Computed values

CsTi3O6 [Immm] by r²SCAN+rVV10 → volume 14.5 A^3/atom
Pa3N4Te [R-3m] by DFT (r2SCAN) → calculated Eg 0.21 eV
LaAu3O6 (lanthanum gold oxide) [P-3m1] by DFT (r2SCAN) → rigidity modulus 21 GPa, Young's modulus 58 GPa
LiCr4Rh(CO)20(C2HNF2)3(CN)F2 [P1] by r²SCAN+rVV10 → rigidity modulus 7 GPa, Young's modulus 19 GPa
chalcopyrite ZnSnN2 [I-42d] by hybrid DFT (HSE06) → calculated minimum direct band gap 1.18 eV, calculated band gap with SOC 1.18 eV
Ti8CN2 [C2/m], (001) surface by DFT (r2SCAN) → energy of hydrogen adsorption with the regularized-restored SCAN (r²SCAN) functional -1.48 eV
GeOsSe [Pmn21] by r²SCAN+rVV10 → D_calc 10.92 g/cc, E_hull (compound itself excluded from the hull) 1 meV atom⁻¹, atomization energy per atom 5.30 eV/atom
Mg10Cd4SnTe16 [Pma2], interstitial Ag by r²SCAN+rVV10 → lattice volume expansion due to a single silver interstitial 24.2 Å³, M_tot(host cell + one Ag atom) − M_tot(host cell) 0.00 μB
zinc telluride, (110) surface by r²SCAN+rVV10 → semi-local DFT electron affinity (EA) 3.52 eV, E_vac − E_VBM (semilocal DFT) 5.36 eV; vs experiment: ionisation energy 5.76 eV ((110) face); ZnTe (zincblende, F-43m): electron affinity 3.53 eV (300 K)
Ti2V2O9 (titanium vanadium oxide) [C2/m] by r²SCAN+rVV10 → magnetization M 0.00 μ_B/atom
Zr10Ta7C16O2 [P-3m1] by DFT (r2SCAN) → D_calc 9.37 g/cc, E_hull (compound itself excluded from the hull) 35 meV atom⁻¹, atomization energy per atom 7.98 eV/atom, total density of states (TDOS) at EF 0.24 per eV per atom
Fe-Co-Ga compound FeCo4Ga [C2/m] by DFT (r2SCAN) → largest atom-resolved magnetic moment 3.01 μB, saturation magnetization 1.67 T, absolute spin polarisation at the Fermi level 57 %, ferromagnetic stabilization energy relative to the lowest competing magnetic order 52 meV per magnetic atom